{"compound": "α-iron", "method": "optB88-vdW", "electronic DOS in a window of about ±0.2 eV centered on the Fermi energy [states/eV per atom]": 0.984, "mean Fermi speed [10⁵ m/s]": 4.125, "spin polarisation of the electronic states near the Fermi level [%]": 42.29, "maximum atom-resolved spin moment [Bohr magnetons]": 2.082, "experiment": "ordered moment 2.18 μB (for Fe, spin moment, 3d plus 4s, neutron diffraction)"}
{"compound": "InGa7N8", "space_group": "P3m1, no. 156", "system": "neutral missing N atom (v_N) (site 3 of 8), supercell size: 48 atoms", "method": "LDA", "average nearest-neighbor outward relaxation at the defect site [Å]": -0.058, "greatest distance moved by any host atom [Å]": 0.117}
{"compound": "HfZrGe2O8", "space_group": "I-4m2, no. 119", "method": "GGA-PBEsol", "computed largest energy gap near the Fermi level [eV]": 4.068, "computed energy of the lowest unoccupied state relative to the highest occupied state [eV]": 4.068}
{"compound": "Ni2Cu3", "space_group": "R-3m", "method": "MEAM (force field)", "atomic volume [Å³/atom]": 11.4}
{"compound": "Zr3TiSe8", "space_group": "Pmm2, no. 25", "system": "sheet, 1-layer-thick film", "method": "PBE+D3(BJ)", "cleaving energy [J m-2]": 0.42}
{"compound": "CdMg3O4", "space_group": "Pm, no. 6", "system": "neutral missing Cd atom (v_Cd), supercell size: 32 atoms", "method": "TPSS", "net spin magnetization integrated over the cell [Bohr magnetons]": 2, "maximum atom-resolved spin moment [Bohr magnetons]": 0.341}
{"compound": "TiMoN2(11-20) surface", "space_group": "P-6m2, no. 187", "system": "7.2 Å thick", "method": "GGA-PBE", "surface energy per unit area [J m-2]": 2.57}
{"compound": "ZnCdO2(110) surface", "space_group": "P4/mmm, no. 123", "system": "4.6 Å thick", "method": "GGA-PBE", "average nearest-neighbour interatomic distance [Å]": 2.170, "separation of the film's two opposite outermost atomic planes [Å]": 2.482, "minimum atomic pair distance r_min [Å]": 2.039}
{"compound": "Au4NI", "space_group": "I-4m2, no. 119", "method": "GGA-PBEsol", "formation energy [eV per atom]": 0.52}
{"compound": "ZrNbN2", "space_group": "P4/mmm, no. 123", "method": "SevenNet-0 (machine-learned potential)", "energy of mixing ΔE_mix (reference states: ZrN and NbN, both in space group Fm-3m) [meV per atom]": -14.03}
{"compound": "GaAlP2", "space_group": "R3m, no. 160", "system": "Hg-for-Al substitution (Hg_Al) (site 2 of 2), 1 in every 8 substituted", "method": "r²SCAN", "remark": "doubtful: the moment doesn't fit the electron count, so bands are partly filled on this k-mesh", "net spin magnetization integrated over the cell [Bohr magnetons]": 0.554, "maximum atom-resolved spin moment [Bohr magnetons]": 0.074}
{"compound": "Sr4PdPb", "space_group": "Pmn2_1, no. 31", "method": "GGA-PBE", "atomic volume [Å³/atom]": 37.3}
{"compound": "Al3NAs2", "space_group": "I-4m2, no. 119", "system": "Si-for-As substitution (Si_As), 1 in every 10 substituted", "method": "GGA-PBE", "unit cell dimension a [Å]": 3.729, "c [Å]": 15.68, "doped-site bond distance d_avg, averaged over the 4 nearest neighbours [Å]": 2.403, "relative change in mean atomic volume [%]": 0.031}
{"compound": "NaO3Br", "space_group": "P213", "method": "GGA-PBEsol", "atomic volume [Å³/atom]": 14.9, "experiment": "volume 15.09 Å³/atom (diffraction)"}
{"compound": "Si8GeC3", "space_group": "Pm", "method": "GGA-PBEsol", "remark": "doubtful", "electronic DOS in a window of about ±0.4 eV centered on the Fermi energy [states/eV per atom]": 0.177}
{"compound": "GeH (germanium monohydride)", "system": "neutral missing H atom (v_H) in a sheet, supercell size: 36 atoms", "method": "GGA-PBEsol", "remark": "doubtful", "work function Φ [eV]": 5.17}